{"formula": "InAl2NAs2", "sg": "P3m1", "case": "-3% equibiaxial strain in (0001)", "xc": "PBEsol+D3(BJ)", "energy relative to the unstrained cell [meV/atom]": 20.34, "mean in-plane stress, positive in tension [GPa]": -5.585}
{"formula": "YSi2Ge2", "sg": "P-3m1", "xc": "MACE-MPA-0 (machine-learned potential)", "formation energy [eV per atom]": -0.15}
{"formula": "Ba2GaVO6", "sg": "Fm-3m", "case": "at the lattice parameters of Ba2GaTaO6", "xc": "GGA-PBEsol", "theoretical band gap [eV]": 1.43}
{"formula": "ordered Sn0.25Si0.75", "sg": "R-3m", "xc": "CHGNet 0.3.0 (machine-learned potential)", "remark": "without LO-TO splitting", "highest zone-center phonon frequency [cm⁻¹]": 328}
{"formula": "YNbSn", "sg": "P4/nmm", "xc": "GGA-PBEsol", "lowest optical phonon at the zone centre (negative if imaginary) [cm⁻¹]": 82.36}
{"formula": "Nb2C", "sg": "P-3m1", "case": "+2.4% biaxial strain in the (10-10) plane", "xc": "AM05", "density of states within about 0.2 eV of the Fermi level [states/eV per atom]": 0.431, "mean Fermi velocity [10⁵ m/s]": 4.758, "energy relative to the unstrained cell [meV/atom]": 12.60, "mean in-plane stress, positive in tension [GPa]": 6.862}
{"formula": "InB3N3P", "sg": "R3m", "xc": "r²SCAN", "formation energy [eV per atom]": -0.20}
{"formula": "CaLa2GeO", "sg": "P4/mmm", "xc": "GGA-PBEsol", "volume [Å³ per atom]": 22.7}
{"formula": "Mg4SnSe2Te3", "sg": "R3m", "case": "-1% equibiaxial strain in (0001)", "xc": "GGA-PBEsol", "theoretical band gap [eV]": 0.00}
{"formula": "Sr2CaSbBrCl2", "sg": "P4/mmm", "xc": "GGA-PBEsol", "bulk modulus [GPa]": 31}
{"formula": "Cs3RbC4N4", "sg": "Fmm2", "xc": "HSE", "density [g/cm³]": 2.662, "mean distance to the nearest neighbour [Å]": 1.839, "lattice constant a [Å]": 9.536, "lattice constant b [Å]": 13.78, "lattice constant c [Å]": 11.17, "mean distance from Rb to its 8 nearest neighbours [Å]": 3.274}
{"formula": "In2Al2N3As", "sg": "Pmm2", "case": "at the lattice parameters of Ga2Al2N3As", "xc": "r²SCAN", "density of states within about 0.2 eV of the Fermi level [states/eV per atom]": 0.074}
{"formula": "L12 TiPt3", "sg": "Pm-3m", "xc": "HSE", "volume [Å³ per atom]": 14.9, "experimental value": "volume = 14.80 Å³/atom (diffraction)"}
{"formula": "LaPtBiO6", "sg": "P312", "xc": "HISS", "remark": "without LO-TO splitting", "highest zone-center phonon frequency [cm⁻¹]": 696}
{"formula": "W4SiC2P", "sg": "P-6m2", "case": "on the lattice of Nb4SiC2P", "xc": "GGA-PBEsol", "density of states within about 0.2 eV of the Fermi level [states/eV per atom]": 0.542}
{"formula": "Mo4SiC2P", "sg": "P-6m2", "xc": "GGA-PBEsol", "formation energy [eV per atom]": -0.24}
{"formula": "ScCo3Al2", "sg": "P4/mmm", "xc": "mBEEF", "remark": "doubtful: it includes the strain energy of another functional's geometry", "formation energy [eV per atom]": -0.53}
{"formula": "InGa2P2As", "sg": "I-4m2", "case": "+1.2% equibiaxial strain in (001)", "xc": "PET-OMat-S (machine-learned potential)", "energy relative to the unstrained cell [meV/atom]": 2.082, "mean in-plane stress, positive in tension [GPa]": 1.151}
{"formula": "PtPdAl2", "sg": "Fm-3m", "xc": "GGA-PBEsol", "elastic constant C44 [GPa]": 90.06, "Drude plasma energy (mean over directions) [eV]": 7.899, "resistivity times mean free path, ρλ (mean over directions) [10⁻¹⁶ Ω m²]": 8.259, "Poisson's ratio (Hill average)": 0.377, "longitudinal speed of sound in a polycrystal [km/s]": 4.947, "transverse speed of sound in a polycrystal [km/s]": 2.200}
{"formula": "Pt4Si", "sg": "I4/m", "xc": "LDA", "theoretical band gap [eV]": 0.00}
{"formula": "KGeO6I", "sg": "P312", "case": "under uniaxial strain of -1.2% in the [1-100] direction", "xc": "PBEsol0", "theoretical band gap [eV]": 5.76}
{"formula": "Sc2AgAl", "sg": "P4/mmm", "case": "at the lattice parameters of Sc2CuAl", "xc": "GGA-PBEsol", "lowest optical phonon at the zone centre (negative if imaginary) [cm⁻¹]": 137.1}
{"formula": "orthorhombic CuGeO3", "case": "under uniaxial strain of -1% in the [010] direction", "xc": "HSE06+D3(BJ)", "remark": "not the ground state", "net magnetic moment [μB per atom]": 0.20}
{"formula": "ordered Al0.5Ga0.5N", "sg": "R3m", "xc": "vdW-DF-C09", "volume [Å³ per atom]": 11.1}
{"formula": "Ca3Cd2Al", "sg": "P4/mmm", "case": "at the lattice parameters of Ca3Mg2Al", "xc": "r²SCAN", "resistivity times mean free path, ρλ (along c) [10⁻¹⁶ Ω m²]": 13.09}
{"formula": "CaAl2O4", "sg": "P21/m", "case": "+1.6% biaxial strain in the (001) plane, other dimensions held", "xc": "HSE", "mean distance to the nearest neighbour [Å]": 1.959, "shortest distance from O to its first shell of neighbours [Å]": 1.879, "longest distance from O to its first shell of neighbours [Å]": 1.995}
{"formula": "InGa4PAs4", "sg": "R3m", "case": "+1.5% biaxial strain in (0001), no Poisson relaxation", "xc": "r²SCAN+D4", "energy relative to the unstrained cell [meV/atom]": 5.613, "mean in-plane stress, positive in tension [GPa]": 2.506}
{"formula": "GaNbO4", "sg": "Pnc2", "xc": "optPBE-vdW", "formation energy [eV per atom]": -2.53}
{"formula": "SNF", "sg": "P-42_1c", "case": "at 4 GPa", "xc": "rVV10", "theoretical smallest direct gap [eV]": 3.158}
{"formula": "ordered Ba0.25Ca0.75Te", "sg": "P4/mmm", "case": "at 2 GPa", "xc": "HSE", "lattice constant a [Å]": 4.591, "lattice constant c [Å]": 12.86, "density [g/cm³]": 4.703, "mean distance to the nearest neighbour [Å]": 3.144, "mean distance from the Te site to its 6 nearest neighbours [Å]": 3.236}
{"formula": "Hf2CSn MAX phase", "xc": "GGA-PBEsol", "formation energy [eV per atom]": -0.85}
{"formula": "NiRh2Zn3", "sg": "P4/mmm", "case": "at the lattice parameters of NiAu2Zn3", "xc": "GGA-PBEsol", "resistivity from phonons at 300 K (in the basal plane) [μΩ cm]": 9.579, "resistivity from phonons at 300 K (along c) [μΩ cm]": 12.86, "electron-phonon coupling constant λ": 0.222, "electrons' mean free path at 300 K [nm]": 12.66}